Compound, Space group, System, experiment, Theory, Remark, Result
Yb3Pd4, R-3, -, -, DFT (PBEsol), -, density of states within about 0.4 eV of the Fermi level 6.854 states/eV per atom
SrTeF₆, No. 12, "(010) slab, t_film = 9.5 Å", -, hybrid DFT (HSE06), -, calculated smallest direct gap 4.467 eV
Sr₂Pb, No. 62, -, volume 38.47 Å³/atom (diffraction), DFT (PBEsol), -, volume 37.6 Å³ per atom
Hf₂AgS₄, No. 227, "point defect Au_Ag, Au doping level: 25%", -, DFT (PBEsol), -, density of states within about 0.4 eV of the Fermi level 0.360 states/eV per atom
BaAgZn₂, No. 160, "(112̄0) slab, t_film = 4.5 Å", -, DFT (r2SCAN), -, surface energy 0.68 J/m²
SrPtH₄, No. 71, -, -, HSEsol, -, calculated smallest direct gap 2.835 eV
IrIn₂BiO₈, No. 65, "(010) slab, t_film = 6.9 Å", -, hybrid DFT (HSE06), not the ground state, largest spin moment on one atom 0.971 μB
SrYSe2F, P4/nmm, "(100) surface, 8.1 Å film", -, HSE03, -, ionization potential 4.94 eV
NbIr₅Ga₄, No. 123, -, -, hybrid DFT (HSE06), doubtful: it includes the strain energy of another functional's geometry, energy of formation -0.64 eV per atom
CN, No. 58, "point defect As_C, on 1 of 16 sublattice sites", -, PET-OMat-S (machine-learned potential), -, substitution energy 5.98 eV
Cs₃AgF₄, No. 71, "(100) slab, t_film = 6.0 Å", -, r²SCAN+rVV10, -, electron affinity 1.61 eV
SeS, P1, "Cl substituting for Se (site 1 of 3), 1 in 12", -, HSE06+D3(BJ), doubtful, calculated widest gap near the Fermi level 1.283 eV